DFT results

CsMg4PAs2 (space group P4/mmm), at 4.5 GPa
functional: MACE-MPA-0 (machine-learned potential)
volume: 23.3 Å³/atom

orthorhombic Hf-Sc-In compound Hf5Sc3In (space group Fmm2)
functional: r²SCAN-L
volume: 22.6 Å³/atom

monoclinic yttrium tantalate (YTaO4) (space group C2/m)
functional: r²SCAN+D3(BJ)-ATM
volume: 15.2 Å³/atom
experiment: YTaO4 (P2/c): volume 12.22 Å³/atom (diffraction)

orthorhombic Ti-Ni-In-Ga compound Ti3Ni3In2Ga (space group Amm2)
functional: SG4
volume: 14.9 Å³/atom

monoclinic Li2 Sb1 Se3 Te1 Y1 (space group Pm)
functional: PET-OMAD-S (machine-learned potential)
volume: 23.7 Å³/atom

monoclinic Mg-Pt-Au-Ga compound Mg4Pt3AuGa2 (space group C2)
functional: r²SCAN+SOC
volume: 17.7 Å³/atom

zinc selenide (ZnSe), +1.5% uniaxial strain along [110]
functional: r²SCAN+D3(BJ)
volume: 22.3 Å³/atom
experiment: unstrained ZnSe (F-43m): volume 22.76 Å³/atom (diffraction)

cubic Ta-V-Mo compound Ta2VMo (space group Fm-3m)
functional: MACE-MPA-0 (machine-learned potential)
volume: 16.5 Å³/atom

tetragonal Cr-Ni-Ag compound CrNi2Ag (space group P4/mmm)
functional: MACE-MPA-0 (machine-learned potential)
volume: 13.0 Å³/atom

Y2ZnIn (space group P4/mmm), -2.4% uniaxial strain along [001]
functional: DFT-r2SCAN
volume: 24.3 Å³/atom

vacancy-ordered double perovskite cesium hafnium bromide
functional: DFT-HSE06
volume: 38.2 Å³/atom

CTe2 (space group Pa-3), at 6 GPa
functional: PET-OMat-S+D3(BJ) (machine-learned potential)
volume: 24.3 Å³/atom

tetragonal CsNaPdH2 (cesium sodium palladium hydride) (space group I4mm)
functional: r²SCAN+D3(BJ)-ATM
volume: 21.8 Å³/atom

tetragonal Hf-Ru-Cu compound Hf3Ru2Cu (space group P4/mmm)
functional: DFT-PBEsol
volume: 16.5 Å³/atom

tetragonal Cu4ZrS4 (copper zirconium sulfide) (space group I-42m), -1.6% biaxial strain in the (110) plane
functional: DFT-PBEsol
volume: 17.4 Å³/atom

triclinic Ga1 In1 O8 Sb2 (space group P-1)
functional: DFT-HSE06
volume: 11.5 Å³/atom

monoclinic H2 Pb1 S1 (space group Cm)
functional: rev-vdW-DF2
volume: 22.6 Å³/atom

rhombohedral As1 Ba1 I1 Sr1 (space group R3m)
functional: DFT-r2SCAN
volume: 39.1 Å³/atom

rhombohedral Cu3 S1 Se3 Ta1 (space group R3m)
functional: DFT-PBEsol
volume: 21.4 Å³/atom

Sr3CaSb8 (space group Cm)
functional: DFT-r2SCAN
volume: 31.9 Å³/atom

tetragonal CaNbO3 (calcium niobium oxide) (space group I4/mcm)
functional: DFT-PBEsol
volume: 12.2 Å³/atom

epsilon-dititanium nitride, -1.5% uniaxial strain along [110]
functional: DFT-HSE06
volume: 12.0 Å³/atom
experiment: unstrained Ti2N (P42/mnm): volume 12.37 Å³/atom (diffraction)

cubic La-Y-Au-Zn compound LaYAuZn (space group F-43m)
functional: AM05
volume: 23.6 Å³/atom

tetragonal Na2PdH4 (sodium palladium hydride) (space group I4/mmm)
functional: DFT-r2SCAN
volume: 12.8 Å³/atom

tetragonal Sr-Mg-Zn-Ga compound SrMgZnGa2 (space group I-4m2)
functional: DFT-HSE06
volume: 22.5 Å³/atom

tetragonal CsBaP (cesium barium phosphide) (space group P4/nmm)
functional: PET-OMat-S+D3(BJ) (machine-learned potential)
volume: 42.0 Å³/atom

MgHfPd2 (space group Fm-3m)
functional: optB88-vdW
volume: 17.3 Å³/atom

dhcp palladium
functional: BEEF-vdW
volume: 15.8 Å³/atom
experiment: Pd (Fm-3m): volume 14.75 Å³/atom (diffraction)

RbAuSe2O8 (space group P-1)
functional: MACE-MPA-0+D3(BJ) (machine-learned potential)
volume: 17.3 Å³/atom
experiment: RbAuSe2O8 (C2/m): volume 15.55 Å³/atom (diffraction)

trigonal GaAl2P3 (gallium aluminum phosphide) (space group P3m1)
functional: DFT (LDA)
volume: 20.1 Å³/atom

hexagonal Ba-Pt-Sn compound BaPtSn (space group P-6m2)
functional: OFR2
volume: 28.9 Å³/atom

ThCr2Si2-type LaCo2P2 (space group I4/mmm)
functional: AM05
volume: 15.4 Å³/atom